DFT results

| compound | space group | system | method | remark | result | experiment |
|---|---|---|---|---|---|---|
| MgMo5Se8 | F-43m | - | AM05 | - | enthalpy of formation -0.27 eV per atom | - |
| Ta$_4$IrCu$_3$ | Pmmm | +2.25% uniaxial deformation along [010], cell otherwise fixed | SevenNet-0 (machine-learned potential) | - | strain energy 4.472 meV/atom; uniaxial stress (tension positive) 4.132 GPa | - |
| AlGa$_3$Sb$_2$As$_2$ | R3m | - | AK13 | - | CBM effective mass 0.08 m₀ | - |
| Ba$_2$AlNbO$_6$ | Fm$\bar{3}$m | - | r2SCAN | - | computed E$_g$ (direct) 3.458 eV | - |
| 33R-SiC | R3m | at 12 GPa | r2SCAN | - | atomic volume 9.8 Å^3/atom | SiC (P3m1) at ambient pressure: volume = 10.33 Å³/atom (diffraction) |
| W$_2$IrRh$_3$Al$_2$ | Amm2 | - | OFR2 | doubtful: it includes the strain energy of another functional's geometry | relative energy vs. I4mm ordering 1.873 meV/atom | - |
| Zr$_3$TiPd$_{12}$ | P$\bar{3}$m1 | - | PBEsol | - | atomic volume 15.4 Å^3/atom | - |
| SrIrNi | Imma | +1.6% uniaxial deformation along [100], cell otherwise fixed | r²SCAN-L | - | density of states within about 0.2 eV of the Fermi energy 0.771 states/eV per atom | - |
| Zn8S5Se2Te | P3m1 | +1.5% biaxial strain in the (0001) plane, other dimensions held | HSE06 | - | lowest photon energy hν with α ≥ 10 μm⁻¹ 3.805 eV; R at 589 nm 18.86 %; index of refraction n for 589 nm light 2.535; optical constant k at λ = 589 nm 0.011; index of refraction n for 193 nm light 2.992; optical constant k at λ = 193 nm 1.976 | - |
| In$_4$NAs$_2$Sb | R3m | uniaxial [0001] strain of -1% | TASK | - | density of states within about 0.2 eV of the Fermi energy 0.097 states/eV per atom | - |
| Sn2S3Se | C2/m | - | LDA | doubtful: the k-points may have missed a band edge, or a crossing of bands | computed E$_{gap}$ 0.69 eV | - |
| Fe$_2$MnPd | Fm$\bar{3}$m | under 5 GPa | r2SCAN | - | density of states within about 0.2 eV of the Fermi energy 0.820 states/eV per atom; mean Fermi speed 3.217 10⁵ m/s; near-E$_F$ spin polarization -67.16 %; largest single-site spin moment (m$_{max}$) 3.435 μB | - |
| H$_2$CdF$_4$ | C2/m | lattice fixed to that of H$_2$HgF$_4$ | SCAN0 | - | computed E$_g$ (direct) 7.497 eV | - |
| InGaSSe | - | sheet, +1.5% biaxial strain in its plane | PBEsol | - | conduction band minimum below the vacuum level 3.74 eV | - |
| NbWS$_4$ | R3m | - | v2-sregTM | - | computed E$_{gap}$ 0.00 eV | - |
| USSe | Pnma | +1.5% uniaxial strain along [100] | PBEsol | - | computed E$_{gap}$ 0.00 eV | - |
| Ni$_3$Cu$_7$ | C2/m | - | PBEsol | - | atomic volume 11.1 Å^3/atom | - |
| pyrite PtN$_2$ | - | (001) in-plane biaxial strain of -1.6% | HSE06 | - | CBM effective mass 0.57 m₀ | - |
| Mg$_2$GaO$_4$ | I4/mmm | - | PBEsol | - | computed E$_{gap}$ 0.00 eV | - |
| Ta$_2$NbW$_5$ | Fmmm | - | MS2 | - | density of states within about 0.4 eV of the Fermi energy 0.532 states/eV per atom | - |
| LiNbS$_2$ | P$\bar{6}$m2 | - | PET-OMat-S (machine-learned potential) | - | lowest zone-center optical phonon frequency (negative if imaginary) 198.8 cm^-1 | - |
| CaCdCu$_4$O$_6$ | Pmm2 | - | MS-PBEl | - | R at 589 nm 19.04 %; index of refraction n for 589 nm light 1.962; optical constant k at λ = 589 nm 0.960; index of refraction n for 193 nm light 1.805; optical constant k at λ = 193 nm 1.038 | - |
| TaMn3Pd12 | P4/mmm | - | PBEsol | - | total magnetic moment per atom 0.83 μB per atom | - |
| stillwellite-type PbBPO$_5$ | - | (10$\bar{1}$0) in-plane biaxial strain of +2.4% | r2SCAN | - | unit-cell parameter c 7.045 angstrom; D$_{calc}$ 5.566 g cm⁻³; average nearest-neighbor distance 1.624 angstrom; shortest center-to-vertex distance in the P coordination polyhedron 1.505 angstrom; maximum first-shell bond length around phosphorus 1.591 angstrom; strain along the (10$\bar{1}$0) plane normal -1.618 % | unstrained PbBPO5 (P3121): a = 6.91, c = 6.871 Å (X-ray diffraction) |
| KNa$_4$Br$_5$ | Immm | - | r2SCAN | - | atomic volume 28.4 Å^3/atom | - |
| ZrSe3 | - | sheet, +4.8% biaxial strain in its plane | r2SCAN | - | VBM depth below vacuum 5.77 eV | - |
| NaAgI6 | P-1 | +0.75% biaxial strain in the (001) plane | HSE06 | - | computed E$_{gap}$ 0.88 eV | - |
| Zr$_5$CdPb$_3$ | P6$_3$/mcm | (0001) in-plane biaxial strain of -1% | r2SCAN | - | cell parameter a 8.789 angstrom; unit-cell parameter c 6.033 angstrom; D$_{calc}$ 9.792 g cm⁻³; average nearest-neighbor distance 2.953 angstrom; shortest center-to-vertex distance in the Cd coordination polyhedron 2.894 angstrom; maximum first-shell bond length around cadmium 3.017 angstrom | - |
| As$_3$S$_3$O$_2$ | I4/mmm | - | SevenNet-0+D3(BJ) (machine-learned potential) | - | atomic volume 16.2 Å^3/atom | - |
| Na$_2$SnBrI$_3$ | I4mm | - | evGW0@PBEsol | - | computed E$_g$ (direct) 1.816 eV | - |
| TiAg$_2$Al | P4/mmm | - | r2SCAN | doubtful | near-E$_F$ spin polarization 10.12 %; elastic constant C$_{12}$ 84.56 GPa | - |
| C$_4$N$_5$S$_3$ | P$\bar{1}$ | under 2 GPa | r²SCAN+D3(BJ)-ATM | - | atomic volume 12.5 Å^3/atom | C4N5S3 (P-1) at ambient pressure: volume = 13.91 Å³/atom (293 K, diffraction) |